Calculated properties

[HSE06@PBE] tetragonal LaYAl2O6 in P4/mmm, no. 123, external pressure of 1.5 GPa: calculated minimum direct band gap = 5.351 eV
[HSE06@PBE] h-BN, [11-20]–[1-100] shear strain: +0.75%: calculated minimum direct band gap = 4.839 eV; vs lab value: BN (hexagonal (layered), P63/mmc): smallest direct gap = 6.42 eV (film, 300 K, photocurrent excitation spectroscopy)
[HSE06@PBE] trigonal HgBe3S4 in P3m1, no. 156: calculated minimum direct band gap = 1.979 eV
[PBE0@PBE] cubic K4SnS4 in P-43m, no. 215: calculated minimum direct band gap = 3.761 eV
[HSE06] Sc7InN8 in C2/m, +1% biaxial strain in the (010) plane: calculated minimum direct band gap = 1.482 eV
[HSE06@PBE] trigonal GeBiSb3Te7 in P3m1, no. 156 (remark: doubtful: the step to a band edge, which was taken from another method's bands, may not hold here): calculated minimum direct band gap = 0.360 eV
[r2SCAN] zinc-blende AlAs in F-43m, no. 216, -3% biaxial strain parallel to (110): calculated minimum direct band gap = 2.653 eV; vs lab value: unstrained AlAs (F-43m): smallest direct gap = 3.02 eV
[PBE] monoclinic HfSnS3O in Cm, no. 8, under uniaxial strain of +2.4% in the [010] direction: calculated minimum direct band gap = 0.462 eV
[GW (G0W0 from PBE)] WZ InP: calculated minimum direct band gap = 0.976 eV; vs lab value: InP (P63mc): band gap = 1.42 eV (nanostructure, 300 K, photoluminescence)
[HSE06@PBE] 4H-ZnS in P6_3mc, no. 186: calculated minimum direct band gap = 3.451 eV; vs lab value: band gap = 3.85 eV (4H)
[GW (G0W0 from PBE)] rhombohedral Ge3SiO8 in R-3, no. 148: calculated minimum direct band gap = 3.423 eV
[revPBE] rutile TiO2, under uniaxial strain of +1% in the [100] direction: calculated minimum direct band gap = 1.805 eV; vs lab value: unstrained TiO2 (rutile, P42/mnm): smallest direct gap = 3.2 eV
[HSE06@PBE] hexagonal CdS in P6_3mc, no. 186, fixed CdSe cell: calculated minimum direct band gap = 1.764 eV; vs lab value: unstrained CdS (P63mc): band gap = 2.42 eV
[GW (G0W0 from PBE)] cubic Mg3ZnO4 in Pm-3m, no. 221, external pressure of 20 GPa: calculated minimum direct band gap = 6.646 eV
[HSE06] orthorhombic InAl2As2Sb in Imm2, no. 44: calculated minimum direct band gap = 1.400 eV
[HSE06@PBE] Mg2GeSiO6 in Cc, +1.2% uniaxial strain along [010]: calculated minimum direct band gap = 5.664 eV